Computed values

LaYO$_{3}$ in P2$_{1}$/m / DFT-PBEsol / electron band mass: 1.14 mₑ
MnPtCu in P3m1 / DFT-PBEsol (remark: not the ground state) / cell volume per atom: 13.4 Å³/atom
AgCuSn in I4/mmm, +2.4% strain applied along the [110] axis / DFT-PBE / cell volume per atom: 19.2 Å³/atom
Fe$_{3}$Ni$_{3}$O$_{8}$ in Imm2, +1.6% strain applied along the [001] axis / DFT (LDA) (remark: doubtful) / magnetization M: 0.43 μ_B/atom
Ru2Ni2CuAl5 in P2/m, +1.2% uniaxial strain along [001] / DFT-PBEsol (remark: doubtful) / average transverse strain: -0.330 %
N-phase NaNbO$_{3}$ / DFT-PBE / bulk elastic modulus: 102 GPa [lab value: NaNbO3 (Pbcm): bulk modulus 157.5 GPa (298 K)]
WMo$_{2}$S$_{6}$ in Cm, -0.75% strain applied along the [010] axis / MACE-MPA-0+D3(BJ) (machine-learned potential) / cell volume per atom: 17.5 Å³/atom
WSeTe in P6$_{3}$mc / optB88-vdW / wavenumber of the lowest-lying optical phonon at the Brillouin zone centre (negative if imaginary): 18.97 cm⁻¹
Hf$_{3}$SnO$_{8}$ in P$\bar{4}$m2, at a pressure of 2 GPa / DFT-PBE / electron band mass: 0.44 mₑ
cubic SrTiO3 in Pm-3m, +2% uniaxial strain along [001], other dimensions held / DFT-r2SCAN / electron band mass: 0.62 mₑ [lab value: SrTiO3 (Pm-3m): electron mass 1.8 mₑ (roughly, a density-of-states mass, at light doping, below 9 K, from the electronic specific heat, on Nb-doped single crystals)]
Zr$_{2}$GeSiO$_{8}$ in I$\bar{4}$, -2.4% strain applied along the [110] axis / rigid-ion Morse (force field) / E$_{strain}$: 6.992 meV per atom / tension-positive uniaxial stress: -9.159 GPa
Y$_{2}$PtZn in P4/mmm, biaxially strained by -0.5% in the (001) plane / DFT-PBE / unit cell dimension a: 3.536 angstrom / lattice constant c: 7.057 angstrom / mass per unit volume: 8.248 g/cm³ / mean NN distance: 3.039 angstrom / shortest center-to-vertex distance in the Zn coordination polyhedron: 3.105 angstrom / maximum first-shell bond length around zinc: 3.105 angstrom
MnPbO$_{4}$ in Cmmm, cell parameters taken from MnSnO$_{4}$ / DFT-PBE / theoretical E$_{gap}$: 0.00 eV
cubic BAs in F-43m / HSE06@PBE / theoretical min. direct gap: 4.067 eV [lab value: smallest direct gap 4.12 eV (298 K, ellipsometry)]
In3AlO6 in R3, -0.8% biaxial strain in the (0001) plane / HSE06@PBE / theoretical min. direct gap: 3.217 eV
B2 CoAl in Pm$\bar{3}$m, +2.25% strain applied along the [001] axis / DFT-PBEsol / mass per unit volume: 6.292 g/cm³ / mean NN distance: 2.452 angstrom / shortest center-to-vertex distance in the Al coordination polyhedron: 2.452 angstrom / maximum first-shell bond length around aluminum: 2.452 angstrom / average transverse strain: -0.693 % [lab value: unstrained CoAl (Pm-3m): density 6.04 g/cm³ (given as specific gravity)]
MoZrS$_{4}$ in Cmmm / DFT-r2SCAN / maximum first-shell bond length around molybdenum: 2.452 angstrom
RbCuVN2 in P-4m2 / PET-OMat-S (machine-learned potential) / enthalpy of formation: -0.25 eV per atom
Sc$_{2}$YN$_{3}$ in P$\bar{3}$m1 / MACE-MPA-0 (machine-learned potential) (remark: without LO-TO splitting) / highest optical phonon frequency at Γ: 626 cm⁻¹
K2SbNbO6 in Fm-3m / SevenNet-l3i5 (machine-learned potential) / bulk elastic modulus: 168 GPa
In$_{6}$Sb$_{5}$Bi in P$\bar{4}$m2 / optB88-vdW / enthalpy of formation: -0.08 eV per atom
SnGeSi$_{2}$O$_{8}$ in Cmm2 / SevenNet-l3i5+D3(BJ) (machine-learned potential) / wavenumber of the lowest-lying optical phonon at the Brillouin zone centre (negative if imaginary): 170.9 cm⁻¹
InNaO in P4/mmm / RPBE / enthalpy of formation: -0.88 eV per atom
TaGe in I$\bar{4}$m2 / DFT-PBEsol / enthalpy of formation: 0.24 eV per atom
Mn2GaAlGe2 in P4mm, -2.4% biaxial strain in the (110) plane, other dimensions held / DFT-PBE / magnetization M: 0.56 μ_B/atom
SrNbO$_{2}$Te in P4/mmm / MACE-MPA-0 (machine-learned potential) / isotropic shear modulus μ (Hill approximation): 37.02 GPa / VRH-averaged elastic modulus E: 97.61 GPa / single-crystal elastic constant C11: 212.9 GPa / single-crystal elastic constant C12: 121.7 GPa / single-crystal elastic constant C13: 20.02 GPa / single-crystal elastic constant C33: 126.3 GPa
MgGeO$_{2}$ in P4mm, at a pressure of 6 GPa / rev-vdW-DF2 / hole effective mass (harmonic mean over directions): 0.834 mₑ
WMoTe$_{4}$ in P$\bar{6}$m2, biaxially strained by +2% in the (0001) plane / SCAN (remark: doubtful) / hole effective mass (harmonic mean over directions): 1.185 mₑ
BaFe$_{2}$TiO$_{6}$ in R3 / DFT (LDA) / magnetization M: 0.00 μ_B/atom
BaCaTi$_{2}$O$_{6}$ in Imm2 / SevenNet-0 (machine-learned potential) / enthalpy of formation: -3.12 eV per atom
Rb$_{3}$FeSn$_{2}$O$_{7}$ in C2/c / PBE+U / magnetization M: 0.39 μ_B/atom
AlBNP in P3m1 / DFT (LDA) (remark: without LO-TO splitting) / highest optical phonon frequency at Γ: 868 cm⁻¹